{"formula": "TiMnPt2", "sg": "I4/mmm, no. 139", "xc": "r²SCAN", "net magnetic moment μ [μ_B/atom]": 0.99}
{"formula": "alpha-oxygen (O)", "case": "at 3 GPa", "xc": "r2SCAN+SOC", "net magnetic moment μ [μ_B/atom]": 1.00}
{"formula": "SrCr2C2", "sg": "I4/mmm, no. 139", "xc": "HISS", "net magnetic moment μ [μ_B/atom]": 1.20}
{"formula": "CoCuPt8", "sg": "Cmmm, no. 65", "xc": "r²SCAN", "net magnetic moment μ [μ_B/atom]": 0.46}
{"formula": "Ta3Ti2CN4", "sg": "P3m1, no. 156", "xc": "r²SCAN", "net magnetic moment μ [μ_B/atom]": 0.15}
{"formula": "PbMn2O6", "sg": "P-31m, no. 162", "xc": "SOGGA", "remark": "not the ground state", "net magnetic moment μ [μ_B/atom]": 0.64}
{"formula": "VO2 (vanadium dioxide)", "sg": "P63mc, no. 186", "xc": "r2SCAN+D3(BJ)", "net magnetic moment μ [μ_B/atom]": 0.33}
{"formula": "Eu2FeH6", "sg": "Fm-3m, no. 225", "xc": "N12", "net magnetic moment μ [μ_B/atom]": 1.56}
{"formula": "Ni2InF8", "sg": "C2/m, no. 12", "xc": "rVV10", "remark": "not the ground state", "net magnetic moment μ [μ_B/atom]": 0.27}
{"formula": "Co5Pd", "sg": "P-3m1, no. 164", "case": "at 15 GPa", "xc": "MVS", "net magnetic moment μ [μ_B/atom]": 1.58}
{"formula": "Nb2CrMn", "sg": "Fm-3m, no. 225", "case": "on the lattice of Nb2CrRu", "xc": "PBEsol+SOC", "net magnetic moment μ [μ_B/atom]": 0.04}
{"formula": "Rb3Cr3Se2S4", "sg": "P1, no. 1", "xc": "HSE06", "net magnetic moment μ [μ_B/atom]": 0.75}
{"formula": "FeGa2Se4", "sg": "P-42m, no. 111", "xc": "LDA", "remark": "not the ground state", "net magnetic moment μ [μ_B/atom]": 0.57}
{"formula": "FePdNi2B2", "sg": "Fmm2", "xc": "r²SCAN", "remark": "not the ground state", "net magnetic moment μ [μ_B/atom]": 0.48}
{"formula": "Ba2Er2O5", "sg": "C2/m", "case": "+2.25% biaxial strain in the (010) plane", "xc": "HSE06", "net magnetic moment μ [μ_B/atom]": 0.67}
{"formula": "MnFe2Co3", "sg": "P4/mmm, no. 123", "case": "+2.4% biaxial strain in the (110) plane", "xc": "PBEsol", "net magnetic moment μ [μ_B/atom]": 2.28}
{"formula": "CoNi3", "sg": "R-3m, no. 166", "case": "+2.4% biaxial strain in the (0001) plane, other dimensions held", "experiment": "unstrained CoNi3 (alloy, Fm-3m): saturation moment per atom = 0.9625 μB (magnetic induction)", "xc": "HSE06", "net magnetic moment μ [μ_B/atom]": 1.18}
{"formula": "V2Al3Zn3", "sg": "C222, no. 21", "xc": "r²SCAN", "net magnetic moment μ [μ_B/atom]": 0.38}
{"formula": "CsGdS2", "sg": "P63/mmc, no. 194", "xc": "MS-B86bl", "net magnetic moment μ [μ_B/atom]": 1.75}
{"formula": "CeNiO3", "sg": "R-3c, no. 167", "xc": "PBEsol", "net magnetic moment μ [μ_B/atom]": 0.07}
{"formula": "CrGe", "sg": "P213", "xc": "HSE06", "net magnetic moment μ [μ_B/atom]": 1.73}
{"formula": "NiSnF6", "sg": "R-3, no. 148", "case": "-3% uniaxial strain along [0001], other dimensions held", "xc": "vdW-DF-C09", "remark": "doubtful: it relaxed to a cell whose proportions differ from the given one's by over 8%", "net magnetic moment μ [μ_B/atom]": 0.25}
{"formula": "VPbO2", "sg": "R-3m, no. 166", "case": "+3% uniaxial strain along [1-100], other dimensions held", "xc": "MS-B86bl", "net magnetic moment μ [μ_B/atom]": 0.45}
{"formula": "CrCdAlF6", "sg": "P312, no. 149", "xc": "HSE06", "net magnetic moment μ [μ_B/atom]": 0.33}
{"formula": "SrRuNiO6", "sg": "P312", "xc": "r²SCAN", "net magnetic moment μ [μ_B/atom]": 0.22}
{"formula": "MnC2N2SeS", "sg": "Cm, no. 8", "xc": "optB86b-vdW", "remark": "not the ground state", "net magnetic moment μ [μ_B/atom]": 0.71}
{"formula": "Ta5Fe", "sg": "P4/mmm, no. 123", "case": "-2.4% biaxial strain in the (100) plane", "xc": "PBEsol", "net magnetic moment μ [μ_B/atom]": 0.07}
{"formula": "HfFe5", "sg": "F-43m, no. 216", "case": "+3.6% uniaxial strain along [110], other dimensions held", "xc": "HSE06", "net magnetic moment μ [μ_B/atom]": 2.05}
{"formula": "MnPdCuGe2", "sg": "I-4m2", "xc": "r2SCAN+SOC", "net magnetic moment μ [μ_B/atom]": 0.77}
{"formula": "Co3Ge", "sg": "Pm-3m, no. 221", "xc": "r2SCAN+SOC", "net magnetic moment μ [μ_B/atom]": 1.20}
{"formula": "Fe2Zn3", "sg": "P-3m1", "xc": "WC", "net magnetic moment μ [μ_B/atom]": 0.81}
{"formula": "MnFe3", "sg": "Pm-3n", "xc": "r²SCAN", "net magnetic moment μ [μ_B/atom]": 2.83}